We ran r2SCAN+rVV10 on rhombohedral LiO$_{6}$RbSb$_{2}$ in R$\bar{3}$ and found that its formation energy per atom is -1.79 eV/atom. When tetragonal TeTi in P4/nmm is calculated with r2SCAN, the formation energy per atom is -0.62 eV/atom. When orthorhombic RbSb in P2$_{1}$2$_{1}$2$_{1}$ is calculated with diffusion Monte Carlo on cohesion (with LDA's fixed nodes, against r2SCAN+rVV10), the ΔE$_{coh}$ (DMC − DFT) is -0.11 eV/atom. We ran r2SCAN on KMgPd2H6 in Fm-3m and found that its magnetic moment is 0.00 μB per atom. When monoclinic BaCo$_{4}$O$_{7}$Y in Cm is calculated with r2SCAN+U, the formation energy per atom is -2.05 eV/atom. We ran r2SCAN+U on rock-salt MnO in Fm$\bar{3}$m and found that its density is 5.38 g/cm^3 and its E$_{hull}$ (compound itself excluded from the hull) is -62 meV per atom. Experimentally, MnO (Fm-3m) has a density of 5440 kg/m³ (293 K). When MnCrO4 in P2/c is calculated with r2SCAN+U, the magnetic moment is 0.83 μB per atom. Experiment gives Mn0.5Cr0.5O2 (alloy, orthorhombically distorted rutile, CaCl2 type, Pnnm) a saturation moment per atom of 0.107 μB. When tetragonal BiGaO$_{6}$Sr$_{2}$ in I4/m is calculated with r2SCAN, the V/N is 13.0 Å3/atom. When monoclinic CrNa$_{2}$Se$_{2}$ in C2/m is calculated with r2SCAN, the calculated E$_{g}$ is 1.60 eV. We ran HSE06 on β-HNSr and found that its calculated minimum direct band gap is 3.04 eV. When monoclinic BiHg$_{2}$S$_{4}$Tl in P2/c is calculated with HSE06, the calculated minimum direct band gap is 1.91 eV. When tetragonal HgTe in P4/mcc is calculated with r2SCAN, the magnetic moment is 0.00 μB per atom. We ran r2SCAN on rhombohedral Li$_{7}$O$_{6}$Pa in R3 (spin polarisation off) and found that its V/N is 10.3 Å3/atom. We ran r2SCAN on monoclinic CaO$_{3}$Te in P2$_{1}$ and found that its magnetic moment is 0.00 μB per atom. We ran r2SCAN on Eu2Pd3AuGa4 in P-4m2 and found that its density is 9.24 g/cm^3, its E$_{hull}$ (compound itself excluded from the hull) is 44 meV per atom, its cohesive energy per atom is 3.87 eV/atom and its density of states at the Fermi level is 0.70 per eV per atom. When ScRe4Si2 in P42/mnm is calculated with PBEsol, the magnetic moment is 0.00 μB per atom. When chalcopyrite GeSb$_{2}$Zn in I$\bar{4}$2d is calculated with r2SCAN, the magnetic moment is 0.00 μB per atom. We ran r2SCAN+rVV10 on rhombohedral As$_{4}$ClCsO$_{6}$ in R$\bar{3}$m and found that its formation energy per atom is -1.42 eV/atom. When tetragonal ClKO$_{4}$ in I4$_{1}$/a is calculated with PBE, the calculated E$_{g}$ is 5.33 eV. Experimentally, ClKO4 (Pnma) has a band gap of 6.0 eV (approximate value). We ran a Pourbaix diagram (r2SCAN, with tabulated energies of ions and oxides) on cubic MgO$_{2}$ in Pa$\bar{3}$ (pH: 7) and found that its ΔG$_{pbx}$ (pH 7, 1.23 V) is 0.42 eV/atom, its mole fraction of constituent elements other than O and H leached or evolved as gas at 1.23 V, pH 7 is 100 % and its volume of oxygen-bearing solid decomposition products relative to the original volume at 1.23 V and pH 7 is 0.0. We ran r2SCAN on monoclinic CoMnN$_{4}$Si$_{2}$ in P2$_{1}$ and found that its density is 4.51 g/cm^3, its E$_{hull}$ (compound itself excluded from the hull) is 24 meV per atom and its cohesive energy per atom is 5.43 eV/atom. When CsZnBr3 in Pm-3m is calculated with r2SCAN+rVV10, under hydrostatic pressure, the hydrostatic bulk modulus is 36 GPa. We ran derived from the RPA on formation and cohesion (on PBEsol's orbitals) on tetragonal Ca$_{2}$N$_{2}$Zn in I4/mmm and found that its formation energy per nitrogen atom in the random phase approximation is -1.88 eV. We ran HSEsol on orthorhombic BaCuLuSe$_{3}$ in Cmcm and found that its formation energy per atom is -1.81 eV/atom. We ran r2SCAN+U on tapiolite-(Mn) (MnO$_{6}$Ta$_{2}$) and found that its V/N is 11.8 Å3/atom. Experiment gives MnO6Ta2 (Pbcn) a volume of 11.71 Å³/atom (diffraction). When hexagonal CuHfPt in P$\bar{6}$2m is calculated with r2SCAN, the density is 14.71 g/cm^3, the E$_{hull}$ (compound itself excluded from the hull) is 110 meV per atom, the cohesive energy per atom is 6.03 eV/atom and the density of states at the Fermi level is 0.56 per eV per atom. When Cr3Fe3GeAs2 in P-62m is calculated with PBE, the formation energy per atom is -0.09 eV/atom. We ran PBE on hexagonal As$_{2}$Co$_{3}$Fe$_{3}$S in P$\bar{6}$2m and found that its formation energy per atom is -0.13 eV/atom. When Zn2Sn2AsP3 in R3m is calculated with r2SCAN, the formation energy per atom is -0.22 eV/atom. When orthorhombic CrMoO$_{4}$ in Cmmm is calculated with HSE06, the calculated minimum direct band gap is 1.81 eV and the density is 5.69 g/cm^3. When tetragonal AsB$_{2}$P in I$\bar{4}$2d is calculated with r2SCAN, the calculated E$_{g}$ is 1.36 eV. When cubic C$_{3}$Nb$_{2}$ in I$\bar{4}$3d is calculated with r2SCAN, the average energy of the filled Nb d states is -4.19 eV.